Calculated properties

At the PBE level, the (110) surface of cubic CdS [No. 216] (6.2 Å film) shows a conduction band minimum below the vacuum level of 4.02 eV. Experiment gives CdS (wurtzite, P63mc) an electron affinity of 4.73 eV.
At the PBEsol level, a sheet of AlP shows a conduction band minimum below the vacuum level of 3.13 eV.
At the HSE06@PBE level, a sheet of ordered In0.5Ga0.5S [No. 160] (1 layer) (remark: doubtful) shows a conduction band minimum below the vacuum level of 3.89 eV.
According to PBEsol, a sheet of Mo3Se5S (remark: doubtful) has a conduction band minimum below the vacuum level of 4.10 eV.
According to LDA, the (001) surface of Ge-III (5.3 Å film, hydrogen-capped) has a conduction band minimum below the vacuum level of 3.07 eV.
At the HSE06@PBE level, the (001) surface of rock-salt CaSe [Fm-3m] (5.9 Å film) shows a conduction band minimum below the vacuum level of 1.91 eV. In experiments on CaSe (Fm-3m), the electron affinity is 2.32 eV (temperature dependence of conductivity and thermionic emission).
According to HSE06@PBE, the (10-10) surface of Na2LiGa3S3Se3 [No. 157] (5.6 Å film) (remark: doubtful: the cells may differ in a second way, such as a distortion that only some of them made, so their differences needn't come from the stated change) has a conduction band minimum below the vacuum level of 2.95 eV.
According to LDA, the (001) surface of ordered Ge0.5Si0.5O2 [No. 14] (4.7 Å film) has a conduction band minimum below the vacuum level of 3.85 eV.
At the r2SCAN level, the (001) surface of low cristobalite (SiO2) (5.3 Å film) shows a conduction band minimum below the vacuum level of 4.40 eV. Measurements on SiO2 (amorphous) find an electron affinity of 0.9 eV (300 K, approximate).
According to PBE+D3(BJ), the (10-10) surface of hexagonal GaP (13.3 Å film) has a conduction band minimum below the vacuum level of 3.78 eV. Experiment gives GaP (cubic, F-43m) an electron affinity of 4 eV.
According to r2SCAN0, the (11-20) surface of wurtzite InN [P63mc] (5.4 Å film) has a conduction band minimum below the vacuum level of 4.24 eV. In the lab, InN (P63mc) shows an electron affinity of 5.8 eV (approximate value).
At the HSE06@PBE level, a sheet of Sb3GaSeS3Te2 [No. 8] (2 layers) (remark: doubtful) shows a conduction band minimum below the vacuum level of 5.37 eV.